formula	symmetry	case	functional	remark	result	observed
CdS (cadmium(II) sulfide)	R3m, #160	-	r2SCANh	-	calculated band gap 2.2 eV	CdS (wurtzite, zincblende): band gap 2.42 eV (300 K, direct)
InSbSe4	P-1	-	rVV10	-	volume 27 Å³/atom	-
HfZrMoS6	P-31m, #162	-	rev-vdW-DF2	-	volume 20 Å³/atom	-
G-phase MnAl12	-	+1.5% equibiaxial strain in (001)	r²SCAN	-	density of states within about 0.4 eV of the Fermi level 0.282 states/eV per atom; energy relative to the unstrained cell 4.440 meV/atom; mean in-plane stress, positive in tension 2.877 GPa	-
NbAl2Co	I4/mmm, #139	antiferromagnetic order between adjacent (110) planes	r²SCAN	-	net moment 0.0 μB/atom	-
RhCo3Ni2Ga6	I4/mmm, #139	+3% equibiaxial strain in (110)	GGA-PBEsol	-	spin polarisation near the Fermi level -2.52 %; largest spin moment on one atom 0.221 μB; energy relative to the unstrained cell 11.04 meV/atom; mean in-plane stress, positive in tension 4.693 GPa	-
CaIr2In2	P21/m, #11	-	MACE-MPA-0 (machine-learned potential)	without LO-TO splitting	top optical phonon 181 cm-1	-
ScRhInAl4	P4/mmm, #123	-	GGA-PBEsol	-	volume 18 Å³/atom	-
Zr2V2C3N	R-3m, #166	-	r²SCAN	-	volume 11 Å³/atom	-
La4AgZn2Al	C2, #5	-	GGA-PBEsol	-	energy of formation -0.3 eV/atom	-
Mg2In2Se3Te2	P-3m1, #164	-	r2SCAN+D3(BJ)	-	volume 28 Å³/atom	-
MnNi7	I4/mmm, #139	-	OFR2	-	net moment 1.0 μB/atom	-
VW3Se7Te	P3m1, #156	-	rVV10	-	volume 22 Å³/atom	-
Ge3SnSe2Te2	P4mm, #99	-1.6% axial strain in the [110] direction	mBEEF	-	energy relative to the unstrained cell 2.091 meV/atom; uniaxial stress, positive in tension -2.027 GPa	-
Zr4Cu4Si3Ge	Pm, #6	with the lattice vectors of Zr4Ir4Si3Ge	GGA-PBEsol	-	density of states within about 0.4 eV of the Fermi level 0.467 states/eV per atom	-
CoPd	R-3m, #166	at 9 GPa	LDA	-	density of states within about 0.2 eV of the Fermi level 1.048 states/eV per atom; mean Fermi velocity 3.683 10⁵ m/s; spin polarisation near the Fermi level -71.57 %; largest spin moment on one atom 1.816 μB; magnetocrystalline anisotropy (positive for an easy axis) 0.120 meV/atom; magnetocrystalline anisotropy per volume (positive for an easy axis) 1.573 MJ/m³	CoPd (phase not stated) at ambient pressure: ordered moment 2 μB (for Co, neutron diffraction)
MnCo2PtNi4	P4/mmm, #123	-	LDA	without LO-TO splitting	top optical phonon 291 cm-1	-
ZrGeO4 (zirconium orthogermanate)	R-3m, #166	-	MACE-MPA-0 (machine-learned potential)	without LO-TO splitting	top optical phonon 557 cm-1	ZrGeO4 (I41/a): highest zone-centre phonon 802 cm⁻¹ (powder, Raman spectroscopy)
Pb4GeTe5	R-3m, #166	-	r²SCAN	-	shear modulus (Hill average) 28.79 GPa; Young's modulus (Hill average) 70.81 GPa; elastic constant C11 79.47 GPa; elastic constant C12 17.92 GPa; elastic constant C13 32.53 GPa	-
Ga7P6Sb	Cm, #8	-	BEEF-vdW	doubtful: it includes the strain energy of another functional's geometry	energy of formation -0.4 eV/atom	-
MgPd4Zn4	I4/mmm	-	vdW-DF2	-	calculated band gap 0.0 eV	-
AuRhO2	R-3m, #166	-	SevenNet-l3i5 (machine-learned potential)	-	bulk modulus 163 GPa	-
SrCu2O2	I41/amd, #141	+1% equibiaxial strain in (001)	r²SCAN	-	mean electron mass 1.30 m_e	-
C12H36Cl12O6S6Tc3	P-1	at 3 GPa	HSE	doubtful	hole mass (harmonic mean over directions) 4.208 m_e	-